Calculated properties

rhombohedral Zn2GeO4 (zinc germanate) (space group R-3) by r2SCAN => rate of change of the band gap with pressure 30.0 meV/GPa, calculated band gap volume deformation potential -3.65 eV, calculated derivative of the smallest direct gap with respect to ln V -3.65 eV, bulk modulus B 122 GPa [lab value: bulk modulus = 117.8 GPa (powder, 295 K, synchrotron X-ray diffraction in a diamond anvil cell)]